Task: estimate the DFT-r2SCAN result for MoReC₂Se₂ (space group P2/m, #10) (remark: doubtful: it includes the strain energy of another functional's geometry).
Answer: E_form 0.64 eV/atom

Task: estimate the DFT (LDA) result for Sr₂CaMoO₆ (space group Fm-3m, #225).
Answer: E_form -3.13 eV/atom

Q: What does DFT-r2SCAN give for In3GaAs4 (space group R3m)?
A: The calculated density is 5.472 g cm⁻³, the average distance from each atom to its closest neighbor is 2.571 Å, the unit-cell parameter a is 4.244 Å, the c-axis lattice parameter is 41.67 Å and the average distance from the As site to its 4 nearest neighbors is 2.601 Å.

Task: estimate the HSE03 result for In₂AlN₃ (space group P3m1, #156).
Answer: calculated Eg^dir 1.168 eV

In the lab, NaI (Fm-3m) shows a melting point of 935 K.
Q: What does DFT-r2SCAN give for NaI (space group Fm-3m, #225)?
A: The temperature of fusion (T_fus) is 839.5 K.

Q: What does AM05 give for L12 LaPb₃?
A: The lowest ω_opt(Γ) (< 0 if imaginary) is 55.20 cm⁻¹.

Q: What does BLYP give for FeCoPdNi (space group Pmmm, #47) (uniaxial ε_[010] = +3%, ε⊥ = 0)?
A: The density of states N(E) averaged over approximately EF ± 0.2 eV is 0.770 states/eV per atom, the spin polarisation near the Fermi level is -64.52 % and the largest atomic spin magnetic moment is 2.935 μB.

Q: What does DFT-r2SCAN give for Al₃PAs₂ (space group P3m1, #156) ((0001) biaxial strain, ε∥ = +2.4%, ε⊥ = 0)?
A: The calculated VBM–CBM gap is 1.80 eV.

Task: estimate the GW (G₀W₀@PBE) result for antifluorite Mg₂C.
Answer: calculated Eg^dir 2.013 eV

Task: estimate the DFT-PBE result for SnGeS₂ (space group Pmc2₁, #26) (remark: doubtful: it includes the strain energy of another functional's geometry).
Answer: E_form -0.36 eV/atom

Task: estimate the rigid-ion Morse (force field) result for Ba₂ZrTiO₆ (space group Fm-3m, #225).
Answer: structural energy difference relative to the P4/mmm form -7.04 meV per atom

Task: estimate the DFT-PBEsol result for MoAg (space group Cmmm, #65).
Answer: density of states N(E) averaged over approximately EF ± 0.2 eV 0.719 states/eV per atom and mean Fermi velocity ⟨vF⟩ 5.440 10⁵ m/s

Q: What does DFT-PBE give for Ta₃C₂Si (space group P6₃/mmc, #194) (-1% isotropic strain within the (0001) plane)?
A: The density of states N(E) averaged over approximately EF ± 0.4 eV is 0.434 states/eV per atom.

Experiment gives unstrained Cr3Si (Pm-3n) a volume of 11.81 Å³/atom (diffraction).
Task: estimate the DFT-PBE result for Cr3Si (space group Pm-3n) (-1.2% biaxial strain in the (111) plane).
Answer: mean atomic volume 11.3 Å^3/atom

Q: What does DFT (LDA) give for Al₅P₂As₃ (space group R3m, #160)?
A: The me* is 0.31 m₀.

Task: estimate the DFT-HSE06 result for MgZn₇O₈ (space group Pm, #6) (-1.5% [001] uniaxial strain).
Answer: calculated VBM–CBM gap 2.67 eV

Task: estimate the PET-OMat-S+D3(BJ) (machine-learned potential) result for HfSSe (space group P-3m1, #164) (under 2 GPa pressure).
Answer: mean atomic volume 21.8 Å^3/atom

Task: estimate the DFT-PBE result for MnN (space group P63/mmc) (remark: not the ground state).
Answer: mean atomic volume 8.4 Å^3/atom

Q: What does PBE+D3(BJ) give for MoAsI (space group R3m)?
A: The unit-cell parameter a is 3.404 Å, the c-axis lattice parameter is 19.05 Å, the calculated density is 7.758 g cm⁻³, the average distance from each atom to its closest neighbor is 2.621 Å, the shortest bond length from As to its first coordination sphere is 2.552 Å and the longest center-to-vertex distance in the As coordination polyhedron is 2.552 Å.

Q: What does DFT-PBE give for CdAlGaS₄ (space group P2, #3) (-1% [100] uniaxial strain)?
A: The unit-cell parameter a is 5.578 Å, the unit cell dimension b is 10.35 Å, the c-axis lattice parameter is 5.652 Å, the calculated density is 3.433 g cm⁻³, the average distance from each atom to its closest neighbor is 2.326 Å and the shortest bond length from Cd to its first coordination sphere is 2.563 Å.

Q: What does DFT-PBEsol give for Sn5Si2C3 (space group Cm) (on the lattice of Ge5Si2C3) (remark: doubtful)?
A: The density of states N(E) averaged over approximately EF ± 0.2 eV is 0.321 states/eV per atom.

Q: What does HSEsol give for CdPb₃TeSe₃ (space group Cm, #8) (remark: doubtful: the gap is so narrow that the bands may be crossed or inverted)?
A: The calculated Eg^dir is 0.723 eV.

Q: What does PBEsol+U give for HoFe₂Sn₂ (space group I4/mmm, #139)?
A: The magnetization M is 1.80 μB/atom.

Task: estimate the DFT-PBE result for hcp Co (remark: doubtful).
Answer: mean Fermi velocity ⟨vF⟩ 3.338 10⁵ m/s

Task: estimate the DFT-PBEsol result for SrScC4 (space group C2/m).
Answer: density of states at the Fermi level 0.187 states/eV per atom, G_VRH 41.95 GPa and E_Hill 108.7 GPa

In experiments on CdF2 (Fm-3m), the smallest direct gap is 8.4 eV.
Task: estimate the DFT-r2SCAN result for CdF₂ (space group P4₂/mnm, #136).
Answer: calculated Eg^dir 3.531 eV

Task: estimate the revPBE result for RuCoSi₄ (space group R-3m, #166).
Answer: density of states N(E) averaged over approximately EF ± 0.2 eV 0.322 states/eV per atom

As measured, unstrained HgSe (tiemannite, F-43m) has a density of 8.239 g/cm³ (X-ray). As measured, unstrained HgSe (zinc blende, F-43m) has a = 6.07 Å (300 K).
Task: estimate the DFT-PBE result for zinc-blende HgSe (space group F-43m) (+2.4% biaxial strain in the (111) plane).
Answer: unit-cell parameter a 6.323 Å, calculated density 7.353 g cm⁻³, average distance from each atom to its closest neighbor 2.718 Å, shortest bond length from Hg to its first coordination sphere 2.718 Å, longest center-to-vertex distance in the Hg coordination polyhedron 2.746 Å and (111) out-of-plane strain -1.844 %

Task: estimate the PBE+D3(BJ) result for SnTiN₂Cl₂ (space group Pmm2, #25) (remark: doubtful).
Answer: average distance from the Sn site to its 4 nearest neighbors 2.135 Å

Task: estimate the DFT-HSE06 result for a sheet of GeSSe (-1.5% equibiaxial in-plane strain) (remark: doubtful).
Answer: electron affinity (EA) 5.61 eV

Experiment gives Si3N4 (P31c) an optical gap of 5.6 eV (powder, diffuse reflectance edge).
Task: estimate the HSE06@PBE result for alpha-Si₃N₄.
Answer: calculated Eg^dir 6.254 eV

Q: What does DFT-PBEsol give for Ru₅PdGe₂Si (space group Amm2, #38) (under 3 GPa pressure)?
A: The unit-cell parameter a is 3.726 Å, the unit cell dimension b is 10.94 Å, the c-axis lattice parameter is 6.091 Å, the calculated density is 10.50 g cm⁻³, the average distance from each atom to its closest neighbor is 2.403 Å and the average first-shell bond length around the Ru site is 2.625 Å.